Calculated properties

With HSE06, we obtain for AlB2-type CrB₂ an atomic volume of 8 Å3/atom. In the lab, it shows a volume of 7.82 Å³/atom (diffraction). Calculations on Ni₂AgCu₅ (space group C2/m, monoclinic) (+2% uniaxial strain along [001]) with PBEsol yield an atomic volume of 12 Å3/atom. Calculations on Mg₂NiAl (space group P6₃/mmc, hexagonal) (-1.5% uniaxial strain along [1-100]) with EAM (force field) yield an atomic volume of 19 Å3/atom. With PET-OMat-S (machine-learned potential), we obtain for PtAl (space group P6₃/mmc, hexagonal) an atomic volume of 17 Å3/atom.